Simulation summary

- alpha-Si₃N₄, substitutional Se on the N site (SeN) (site 3 of 4), site fraction 1/16: PBEsol a 7.889 Å, unit cell dimension c 5.745 Å, ⟨d⟩ from the doped site to its 3 NNs 2.322 Å, lattice volume change on a per-atom basis 3.985 %
- In₂GaAlN₄ (Pm): PBE a 5.470 Å, b-axis length 3.350 Å, unit cell dimension c 5.867 Å
- NbW2MoSe8 (P3m1): r2SCAN+D3(BJ) a 3.337 Å, unit cell dimension c 25.95 Å
- vacancy-ordered double perovskite Rb2SnCl6 (Fm-3m), Al substituting for Sn, 1 in 4: r2SCAN a 10.12 Å, ⟨d⟩ from the doped site to its 6 NNs 2.318 Å, lattice volume change on a per-atom basis -1.760 %
- In₂AlP₃ (P3m1): PBE a 4.103 Å, unit cell dimension c 10.07 Å
- WNbO₄ (Cmmm): PBEsol a 6.988 Å, b-axis length 7.040 Å, unit cell dimension c 2.765 Å, crystal density 8.321 g/cc, average nearest-neighbor distance 1.992 Å, shortest interatomic distance 1.955 Å
- HfZr2Ti3N6 (P1): r2SCAN a 3.119 Å, b-axis length 6.239 Å, unit cell dimension c 6.994 Å
- η-AuSn₄ (Ccce): PBE a 6.665 Å, b-axis length 11.98 Å, unit cell dimension c 6.555 Å, crystal density 8.525 g/cc, average nearest-neighbor distance 2.905 Å, avg. distance from Au to its 8 NNs 2.921 Å; vs experiment: a = 6.547, b = 11.757, c = 6.496 Å (X-ray diffraction, on the paper's own axes); AuSn4 (η, PtSn4 type, Aea2): density = 9.2 g/cm³